## Hf2PtNi3Al2 (space group P3m1)
r2SCAN meta-GGA results
density: 10.90 g/cc
mean NN distance: 2.508 angstrom
unit-cell parameter a: 4.105 angstrom
c lattice constant: 8.162 angstrom
⟨dNN⟩ (Pt site, 11-fold coordination): 2.703 angstrom

## Sr3SiO (space group Pnma), +1.2% biaxial strain in the (001) plane
GGA-PBEsol results
calculated minimum direct energy gap: 0.296 eV
measured: Sr3SiO (Pnma): optical gap 0.84 eV (from a Tauc plot for a direct gap, at room temperature, by diffuse reflectance, on a pressed powder)

## tetragonal F6 Mo1 Pb1 (space group I4/m)
DFT-LDA results
electronic DOS in a window of about ±0.2 eV centered on the Fermi energy: 0.931 states/eV per atom
degree of spin polarisation around EF: 100 %
largest single-site spin moment (m_max): 1.576 Bohr magnetons
energy per atom referenced to the R3̄m structure: 92.76 meV atom⁻¹

## monoclinic ordered Hf₀.₅Zr₁.₅MoSi₂ (space group Cm)
PET-OMat-S (machine-learned potential) results
aggregate shear-wave velocity VS: 3.834 km/s
ΘD (elastic): 490.6 K

## tetragonal ordered Hf₀.₅Zr₀.₅O₂ (space group I4₁/a), -0.5% isotropic strain within the (001) plane
r2SCAN meta-GGA results
calculated electronic band gap: 4.9 eV

## rhombohedral Al1 Co4 Ge1 Mn2 (space group R3̄m)
GGA-PBEsol results
lowest zone-center optical phonon frequency (negative if imaginary): 153.7 cm^-1

## orthorhombic As1 K2 P1 Si1 (space group Ima2), under uniaxial strain of -2.4% in the [001] direction, other dimensions fixed
MACE-MPA-0 (machine-learned potential) results
strain energy Es: 2.381 meV atom⁻¹
uniaxial stress (+ tensile, − compressive): -1.130 GPa

## tetragonal ordered Mg₀.₅Cd₀.₅S (space group P4̄m2), in the MgCdSe₂ lattice
HSE06 hybrid DFT results
incompressibility: 31 GPa

## monoclinic Rb2 Sb1 Sc1 Te4 (space group P2/m)
HSE06 hybrid DFT results
calculated minimum direct energy gap: 1.664 eV

## tetragonal Fe1 Hf1 Pd6 (space group P4/mmm), -2.4% isotropic strain within the (001) plane
vdW-DF-cx results
electronic DOS in a window of about ±0.2 eV centered on the Fermi energy: 0.437 states/eV per atom
degree of spin polarisation around EF: -18.97 %
largest single-site spin moment (m_max): 3.285 Bohr magnetons

## orthorhombic C4 O1 Zr5 (space group Immm)
GGA-PBEsol results
remark: without LO-TO splitting
ω_max(Γ): 607 cm^-1

## Co3Pt2PdNi2 (space group Pmmm), +1.2% uniaxial strain along [001]
r2SCAN meta-GGA results
V/N: 13 Å³ per atom

## CoCu4Al7 (space group Cmm2), at 4 GPa
rSCAN results
electronic DOS in a window of about ±0.4 eV centered on the Fermi energy: 0.363 states/eV per atom

## W2TiS2Se4 (space group P3m1)
DFT-LDA results
electronic DOS in a window of about ±0.2 eV centered on the Fermi energy: 0.263 states/eV per atom

## cubic Fe1 La2 Sc1 Se6 (space group Fm3̄m)
GGA-PBEsol results
enthalpy of formation: -1.2 eV per atom

## beta-InSe, [0001] axis strained uniaxially by +1%
optB86b-vdW results
calculated minimum direct energy gap: 0.427 eV
measured: unstrained InSe (P63/mmc): band gap 1.34 eV (12 K, photoluminescence)